First-principles data

Task: estimate the SG4 result for Al substituting for Zn (site 2 of 5) in Y2AuZn7 (C222) (1 in 21).
Answer: D(E) averaged from about 0.4 eV below to about 0.4 eV above EF 0.519 states/eV per atom

Q: What does rSCAN give for gallium-site antimony (site 1 of 2) in hexagonal Ga2S3 (1 in 12) (remark: doubtful: it includes the strain energy of another functional's geometry)?
A: The energy of substitution is 2.2 eV.

Q: What does HSE06 give for a (001) slab of TaPt8 (I4/mmm, no. 139) (5.9 Å film) (remark: doubtful: it includes the strain energy of another functional's geometry)?
A: The E_surf is 2.3 J m-2.

Task: estimate the optB86b-vdW result for Na2MnSiSe4 (P-4, no. 81).
Answer: largest local magnetic moment (spin contribution) 4.170 μ_B

Q: What does LDA give for the (10-10) surface of Ti2Ni3Cu3 (R32) (5.9 Å film) (remark: doubtful: it includes the strain energy of another functional's geometry)?
A: The E_surf is 2.7 J m-2.

Q: What does HSE06 give for BaMg2Sb2 (C2/c, no. 15)?
A: The calculated largest Eg near the Fermi energy is 1.732 eV and the calculated electronic gap between occupied and empty levels is 1.732 eV.

Q: What does HSE06 give for HfCoGe (Pnma, no. 62)?
A: The calculated band gap is 0.0 eV.

Q: What does HSE06 give for silver-site gallium in AgAlO2 (Pna21, no. 33) (25% Ga)?
A: The calculated largest Eg near the Fermi energy is 1.926 eV and the calculated electronic gap between occupied and empty levels is 1.926 eV.
When undoped AgAlO2 (Pna21) is measured, the band gap is 2.95 eV (powder).

Q: What does HSE06 give for silicon-site aluminum in Ta2MoSi2 (P4/mbm, no. 127) (1 in 12)?
A: The D(E) averaged from about 0.4 eV below to about 0.4 eV above EF is 0.433 states/eV per atom.

Task: estimate the HSE06 result for a (001) slab of Na3NbSe4 (I-43m, no. 217) (7.4 Å film).
Answer: IP 6.6 eV

Q: What does PBEsol give for a (11-20) slab of CoNiCu2 (R3m, no. 160) (7.4 Å film)?
A: The E_surf is 2.4 J m-2.

Q: What does MACE-MPA-0 (machine-learned potential) give for Ga4AsPSb2 (P-1)?
A: The excess enthalpy over a mechanical mixture of C2/m Ga2PSb and C2/m Ga2AsSb is 3.852 meV/atom.

Q: What does r²SCAN give for tellurium-site chlorine (site 2 of 4) in Cd3STe2 (P1, no. 1) (1 in 8)?
A: The cell parameter a is 4.482 Å, the lattice constant b is 7.718 Å, the lattice parameter c is 11.80 Å, the average distance from the dopant site to its 4 nearest neighbors is 2.833 Å and the lattice volume change on a per-atom basis is -0.254 %.

Task: estimate the SCAN+rVV10 result for arsenic-site selenium in AlB3P3As (Pm, no. 6) (1 in 8) (remark: doubtful: it includes the strain energy of another functional's geometry).
Answer: energy of substitution 1.2 eV

Q: What does HISS give for MoPt5Cu4 (P4/mmm, no. 123)?
A: The D(E) averaged from about 0.4 eV below to about 0.4 eV above EF is 0.429 states/eV per atom.

Q: What does r²SCAN give for Pt4NiCu4 (I4/mmm)?
A: The bulk modulus K is 214 GPa.

Task: estimate the r²SCAN-L result for CaLa2SnN (P4/mmm).
Answer: D(E) averaged from about 0.4 eV below to about 0.4 eV above EF 0.483 states/eV per atom

Task: estimate the PET-OMat-S (machine-learned potential) result for a neutral arsenic-on-antimony antisite defect in InAl3As3Sb (P3m1, no. 156) (32-atom cell, from the pure elements).
Answer: formation energy -0.7 eV

Q: What does SG4 give for HfTaN (P4/nmm, no. 129)?
A: The calculated band gap is 0.0 eV.

Q: What does OFR2 give for FeCo4 (P-3m1, no. 164)?
A: The D(E) averaged from about 0.4 eV below to about 0.4 eV above EF is 0.914 states/eV per atom, the spin polarization near EF is -60.48 % and the largest local magnetic moment (spin contribution) is 2.524 μ_B.

Task: estimate the r²SCAN+D3(BJ) result for a 2D form of ZrSeHI (R3m, no. 160) (1 layer) (remark: doubtful).
Answer: conduction band minimum below the vacuum level 2.6 eV

Task: estimate the AM05 result for a neutral bismuth vacancy in Bi2WO6 (P42/mnm, no. 136) (36-atom cell, from the pure elements) (remark: doubtful: it includes the strain energy of another functional's geometry).
Answer: formation energy 4.8 eV

Task: estimate the SevenNet-0 (machine-learned potential) result for a neutral N vacancy (site 3 of 7) in InGa7N7As (Pm) (32-atom cell, from the pure elements) (remark: doubtful: it relaxed to a cell whose proportions differ from the given one's by over 8%).
Answer: formation energy 1.9 eV

Q: What does r²SCAN give for Cu substituting for Mn in MnPtNi2N (P4/mmm) (1 in 8)?
A: The cell parameter a is 3.800 Å, the lattice parameter c is 7.758 Å, the average distance from the dopant site to its 2 nearest neighbors is 1.945 Å and the lattice volume change on a per-atom basis is -0.373 %.

Task: estimate the PBEsol+DMFT result for Al substituting for Si in CaMoSiO5 (C2/c) (1 in 4).
Answer: maximum dynamically screened moment of a d shell in the paramagnetic state 1.484 μ_B and largest instantaneous d-shell magnetic moment 2.016 μ_B

Task: estimate the PBEsol result for Ti3In (Pm-3m, no. 221).
Answer: D(E) averaged from about 0.4 eV below to about 0.4 eV above EF 1.284 states/eV per atom

Q: What does PBEsol give for a (11-20) slab of SrZnO2 (R-3m, no. 166) (3.8 Å film)?
A: The IP is 5.3 eV.

Q: What does BEEF-vdW give for a neutral interstitial zinc atom in Cu3AsS4 (P-43m, no. 215) (32-atom cell) (remark: doubtful: a label or description may not fit the structure that was computed)?
A: The D(E) averaged from about 0.4 eV below to about 0.4 eV above EF is 0.326 states/eV per atom.

Q: What does LDA give for B3P2Sb (P3m1)?
A: The calculated electronic gap between occupied and empty levels is 0.076 eV.

Task: estimate the HSE06 result for a neutral indium vacancy (site 1 of 5) in In2PAs (Pmm2, no. 25) (32-atom cell).
Answer: calculated largest Eg near the Fermi energy 0.323 eV and calculated electronic gap between occupied and empty levels 0.000 eV

Task: estimate the HSE06 result for a (101) slab of RuNi2Al3 (P4/mmm, no. 123) (5.6 Å film) (remark: doubtful: it includes the strain energy of another functional's geometry).
Answer: E_surf 2.6 J m-2

Q: What does PBEsol give for a neutral N interstitial in Nb5B2As (Fmmm) (32-atom cell, from the pure elements)?
A: The formation energy is -0.4 eV.